Computed values

- Y2Mo4O15 [P21/c]: HSE06+D3 (remark: D3 may have made this false) theoretical energy gap 4.96 eV [expt.: optical gap 3.5 eV (roughly, from a Tauc plot for an indirect gap, at an unstated temperature, by diffuse reflectance, on a powder)]